Computed values

Within r2SCAN, potassium nitride (space group P4/mmm, tetragonal) is found to have a volume of 44.3 Å³ per atom. Experiment gives K3N (P63/mcm) a volume of 49.98 Å³/atom (diffraction). Within PBE, calcium hydroxide (space group Pnma, orthorhombic) is found to have a volume of 11.1 Å³ per atom. In the lab, Ca(OH)2 (P-3m1) shows a volume of 10.96 Å³/atom (diffraction). Within r2SCAN, TlAlSi2Te6 (space group P1, triclinic) is found to have an electronic permittivity by r2SCAN of 8.33. Within HSE06, K2NiF4-type La2NiO4 is found to have a calculated least direct gap of 3.10 eV. TaV3Re4 (space group Im-3m) was studied in r2SCAN, where its shear modulus equals 157 GPa and its Young's modulus equals 401 GPa. cobalt hydroxide fluoride (space group Pmn21, orthorhombic) was studied in r2SCAN+U+rVV10, where its formation energy equals -1.63 eV per atom. the Co-Rh-Sn compound Co2RhSn (space group F-43m, cubic) was studied in r2SCAN, where its density equals 10.08 g/cm³, its energy above competing phases equals 204 meV/atom, its cohesive energy equals 4.58 eV/atom and its states at Fermi level equals 0.75 per eV per atom. Mn4Rh4IrSb (manganese rhodium iridium antimonide) (space group R3m, rhombohedral) was studied in r2SCAN+rVV10, where its volume equals 14.4 Å³ per atom. Sr5I2O12 (space group R-3, rhombohedral) (NSP calculation) was studied in PBE, where its formation energy equals -1.81 eV per atom. Experimentally, Sr5I2O12 (phase not stated) has a formation enthalpy of -950.1 kcal/mol (298 K). K3AgCl6 (space group P21/c) was studied in HSEsol, where its formation energy equals -1.34 eV per atom. Within r2SCAN+U+rVV10, Rb2LiCrF5 (rubidium lithium chromium fluoride) (space group I4/mmm, tetragonal) is found to have a magnetic moment of 0.00 μB per atom. MgV2F6 (magnesium vanadium fluoride) (space group P1, triclinic) was studied in r2SCAN+U, where its formation energy equals -3.25 eV per atom. Within r2SCAN+U, NiCo2O2F4 (space group P42/mnm, tetragonal) is found to have a spin polarisation of a current along its best direction of 0.0 %, a largest altermagnetic splitting of 0.00 eV, a mean altermagnetic splitting of 0.000 eV and a lead of the best altermagnetic order over the best other of -7.2 meV per magnetic atom. Fe4RhPd3 (space group C2/m) was studied in r2SCAN, where its calculated band gap equals 0.00 eV. Within r2SCAN, CaMgZnAs2 (space group P2/m) is found to have a density of 4.22 g/cm³, an energy above competing phases of 6 meV/atom and a cohesive energy of 3.17 eV/atom. Within r2SCAN, CaBiF7 (calcium bismuth fluoride) (space group P21, monoclinic) is found to have a volume of 16.0 Å³ per atom. Within PBEsol, the Sm-Pd-Tl compound SmPdTl (space group P-62m, hexagonal) is found to have a formation energy of -0.69 eV per atom. Y2Se2S (space group P21/m, monoclinic) was studied in HSE06, where its calculated least direct gap equals 2.15 eV, its density equals 4.36 g/cm³ and its energy above competing phases equals 55 meV/atom. Within r2SCAN+rVV10, Na2(OH)2·3H2O (space group Cmm2, orthorhombic) is found to have a magnetic moment of 0.00 μB per atom. Within r2SCAN+rVV10, Tl9LaTe6 (space group I4/m) is found to have a magnetic moment of 0.00 μB per atom. Li2TcO3 (lithium technetium oxide) (space group C2/m, monoclinic) was studied in r2SCAN, where its density equals 5.10 g/cm³, its energy above competing phases equals -80 meV/atom and its cohesive energy equals 5.01 eV/atom. K4MgSb2 (potassium magnesium antimonide) (space group R-3m, rhombohedral) was studied in PBE, where its calculated band gap equals 0.62 eV. K2Cu3F11 (potassium copper fluoride) (space group Immm, orthorhombic) was studied in r2SCAN, where its formation energy equals -2.04 eV per atom. Sn2IF3 (space group Pmmn, orthorhombic) was studied in HSE06+D3, where its magnetic moment equals 0.00 μB per atom.